Formula; Symmetry; System; Method; Remark; Result; expt.
PbScO2F; P2_1/m, No. 11; -; TASK; -; computed minimum direct band gap 4.482 eV; -
ScVO4; I4_1/a, No. 88; on the lattice of LuVO4; r2SCAN meta-GGA; -; computed band gap 2.75 eV; unstrained ScVO4 (I41/amd): optical gap 3.49 eV (77 K, lowest band of the luminescence excitation spectrum)
NbMo4Pt2Rh; P-4m2, No. 115; -; HISS; -; mean density of states in a window of roughly ±0.2 eV centred on E_F 0.286 states/eV per atom; -
MgSc3O; Pmmm; -; rMS-RPBEl; -; mean density of states in a window of roughly ±0.2 eV centred on E_F 0.677 states/eV per atom; -
KBrCl2; P6_3/mmc, No. 194; -; r2SCAN meta-GGA; without LO-TO splitting; highest optical phonon frequency at Γ 301 cm-1; -
ordered MnIn0.5Ga0.5; P4/mmm, No. 123; -; PET-OMat-S (machine-learned potential); -; "C44 60.42 GPa; Hill-averaged Poisson ratio 0.245; isotropic aggregate V_P 4.395 km/s; transverse acoustic velocity v_T in polycrystalline form 2.554 km/s; θ_D from elastic constants 339.4 K"; -
sphalerite-type CdSe; -; -3% biaxial strain in the (110) plane; r²SCAN-L; -; atomic volume 28.5 Å³ per atom; unstrained CdSe (P63mc): volume 28.05 Å³/atom (diffraction)
Ba3Hf2ZrO9; P-3m1, No. 164; -; SevenNet-0 (machine-learned potential); -; "VRH shear modulus G 94.31 GPa; aggregate Young's modulus Y (VRH) 236.2 GPa; C11 281.7 GPa; C12 94.65 GPa; C13 100.5 GPa; C33 275.8 GPa"; -